DFT results

With MACE-MPA-0+D3(BJ) (machine-learned potential), we obtain for chloromagnesite (magnesium dichloride) (remark: without LO-TO splitting) a highest zone-center phonon of 325 cm⁻¹.
With r2SCAN, we obtain for orthorhombic VTi3Si8 in Amm2 a formation energy of -0.5 eV per atom.
With LAK, we obtain for MnAl in Pm-3m a magnetic moment of 1.8 μB per atom.
Calculations on tetragonal HgZnSiS4 in I-4 (at the lattice parameters of HgZnSiSe4) with PET-OMAD-S (machine-learned potential) yield a shear modulus (Hill average) of 19.56 GPa, a Young's modulus (Hill average) of 46.90 GPa, an elastic constant C11 of 42.07 GPa, an elastic constant C12 of 12.27 GPa, an elastic constant C13 of 19.71 GPa and an elastic constant C33 of 48.54 GPa.
With optB86b-vdW, we obtain for monoclinic Os4Cd3Si3 in C2/m (remark: doubtful: it includes the strain energy of another functional's geometry) a formation energy of 0.1 eV per atom.
Calculations on cubic BaCr7O12 in Im-3 with r2SCAN yield a magnetic moment of 1.0 μB per atom.
Calculations on ZrHfO4 in P4/mmm with PBEsol yield a volume of 11 Å³ per atom.
With r2SCAN, we obtain for NaCl-type gallium(II) telluride (under 4 GPa) a density of states within about 0.2 eV of the Fermi level of 0.351 states/eV per atom.
Calculations on beta-silicon nitride in P6_3/m (under 10 GPa) with HSE06@PBE yield a calculated smallest direct gap of 6.198 eV. When Si3N4 (γ, spinel, Fd-3m) at ambient pressure is measured, the band gap is 5.05 eV.
With PBEsol, we obtain for trigonal Cu2ClBr in P3m1 a formation energy of -0.4 eV per atom.
Calculations on rhombohedral KLaO2 in R-3m (biaxial ε_∥ = +3.6%, (10-10) plane) with LDA yield an electron effective mass of 0.80 electron masses.
With PBEsol, we obtain for rhombohedral aluminium carbide a volume of 12 Å³ per atom. In the lab, Al4C3 (R-3m) shows a volume of 11.42 Å³/atom (diffraction).